At the DFT (LDA) level, MgMn₂S₄ (No. 227) (-1.5% uniaxial strain parallel to [110]) shows a net magnetic moment μ of 0.57 Bohr magnetons per atom. At the DFT-PBE level, MgGeSi2O7 (C2) shows an atomic volume of 10.6 Å3/atom. At the DFT-PBEsol level, a 2D sheet of TiSSe shows a calculated band gap of 0.40 eV. According to LDA (VWN), CuNi3 (Pm-3m) (at 2 GPa) has a Fermi velocity averaged over the Fermi surface of 2.446 10⁵ m/s and a largest local magnetic moment (spin contribution) of 0.437 μB. According to DFT-PBEsol, VO₂(R) has a near-Fermi-level density of states (DOS, window half-width ≈ 0.2 eV) of 0.498 states/eV per atom, a spin polarization ratio near the Fermi energy of 86.79 % and a largest local magnetic moment (spin contribution) of 1.001 μB. According to PBE+D3(BJ), In₂SbBr (No. 8) has a modulus of rigidity (Hill average) of 8.21 GPa, a VRH Young's modulus of 20.97 GPa and a polycrystalline Poisson's ratio ν (Hill average) of 0.277. At the PET-OMat-S+D3(BJ) (machine-learned potential) level, ordered ZnS₀.₅Se₀.₅ (No. 156) (under 3 GPa pressure) (remark: without LO-TO splitting) shows a top zone-centre optical mode of 350 1/cm. At the EAM (force field) level, AgCu₂Al₃ (No. 10) (applied [100]–[010] shear of +2.25%) (remark: doubtful: it relaxed to a cell whose proportions differ from the given one's by over 8%) shows an E_strain of 1.064 meV/atom and a shearing stress of 0.979 GPa. At the DFT-HSE06 level, ordered Zr₀.₅Ti₀.₅O₂ (No. 65) (-1.5% uniaxial strain parallel to [001]) shows a calculated direct band gap of 3.819 eV. When unstrained Zr0.5Ti0.5O2 (alloy, Pbcn) is measured, the band gap is 3.65 eV (diffuse reflectance at room temperature). According to SevenNet-0 (machine-learned potential), YbMg2Bi2 (P-3m1) (+2.4% biaxial strain in the (0001) plane) (remark: without LO-TO splitting) has a top zone-centre optical mode of 177 1/cm. At the PET-OMat-S (machine-learned potential) level, CdZnP4 (F222) shows an enthalpy of formation of -0.14 eV per atom. According to DFT-r2SCAN, AlGa₂P₃ (No. 156) has a modulus of rigidity (Hill average) of 55.71 GPa, a VRH Young's modulus of 138.3 GPa, a second-order elastic constant C11 of 173.4 GPa, a second-order elastic constant C12 of 52.86 GPa and a second-order elastic constant C13 of 41.46 GPa. At the r2SCAN+rVV10 level, Ba₂CeWS₆ (No. 123) shows a calculated band gap of 0.00 eV. According to DFT-r2SCAN, a 2D sheet of Na₂H₆SnO₆ has a conduction band minimum below the vacuum level of 1.60 eV. At the DFT-PBEsol level, Mn₃Zn (No. 139) shows an enthalpy of formation of 0.10 eV per atom. At the DFT-PBE level, CsPbCl₂Br perovskite (No. 123) (-2% uniaxial strain parallel to [100]) shows an electron effective mass of 0.22 m_e. According to DFT-r2SCAN, Sr₃Mn₂O₅F₂ (No. 139) has a largest local magnetic moment (spin contribution) of 3.500 μB. At the DFT-PBE level, ZrWGe₂Si₂ (No. 5) shows a near-Fermi-level density of states (DOS, window half-width ≈ 0.2 eV) of 0.291 states/eV per atom. At the GW (G₀W₀@PBE) level, In₂GeSiO₇ (No. 8) (biaxially strained by +3% in the (001) plane, cell otherwise fixed) shows a calculated direct band gap of 3.657 eV. At the PBE0@PBE level, AgHgAsTe₃ (No. 9) shows a calculated direct band gap of 2.092 eV. According to PET-OMat-S (machine-learned potential), IrNiSi (No. 216) (in the CoNiSi lattice) has a second-order elastic constant C11 of 336.0 GPa, a second-order elastic constant C12 of 327.4 GPa and a second-order elastic constant C44 of -55.57 GPa. At the GW (G₀W₀@PBE) level, GeSiO4 (Pnc2) shows a calculated band gap of 5.86 eV. At the bond-order (force field) level, cadmoselite (CdSe) ((112̄0) biaxial strain, ε = +0.8%) shows a min. optical phonon freq. at Γ (imag. as negative) of 56.17 1/cm. At the PBEsol+D3 level, Cu₂Se (No. 224) (under 4.5 GPa pressure) (remark: doubtful) shows a harmonic mean of the directional hole effective masses of 0.536 m_e. In the lab, Cu2Se (α, Fm-3m) at ambient pressure shows a hole mass of 0.5 m_e.